DFT-PBEsol predicts that SnGeSe2 (Cm) has a cell volume per atom of 24.7 Å^3/atom.

rev-vdW-DF2 predicts that a nanosheet of vanadium ditelluride (VTe2) (parallel bilayer, Te-on-Te stacking) has a CBM depth below vacuum of 5.19 eV.

DFT-r2SCAN gives TiMoSiGe (P3m1) (1 + 1 superlattice) a cell volume per atom of 15.5 Å^3/atom.

HSE06@PBE predicts that MoWS2Te2 (P3m1) (periodic 1/1 multilayer) has a calculated band-gap energy of 0.78 eV.

rVV10 gives a nanosheet of GeGaSbTe4 (parallel bilayer, Te-on-Te stacking) (remark: doubtful) a vacuum work function of 5.03 eV.

When MnCO3 (R-3c) is measured, the ordered moment is 5 μB (calcite, for Mn). DFT-PBEsol gives rhodochrosite (manganese carbonate) (remark: not the ground state) a largest atomic spin magnetic moment of 4.166 μB.

Measurements on NiSi2 (Fm-3m) find a volume of 13.17 Å³/atom (diffraction). SevenNet-0 (machine-learned potential) predicts that NiSi2 (Fm-3m) has a cell volume per atom of 13.4 Å^3/atom.

DFT-PBEsol predicts that Al2AsP (P3m1) (periodic 3/3 multilayer) has an electron band mass of 0.38 mₑ.

AM05 gives PtPdTe2Se2 (P2) (2 + 2 superlattice) a cell volume per atom of 22.7 Å^3/atom.

PET-MAD-S 1.6 (machine-learned potential) predicts that Al4SbAs3 (P3m1) has a cell volume per atom of 24.5 Å^3/atom.

DFT (LDA) predicts that WAlN2 (P3m1) has a cell volume per atom of 10.9 Å^3/atom.

r²SCAN+rVV10 predicts that NaLiBi2Te4 (Pmma) (periodic 2/2 multilayer) (remark: doubtful: differences from other cells or methods may come from unequal k-meshes, smearings or other settings) has an electron band mass of 0.07 mₑ.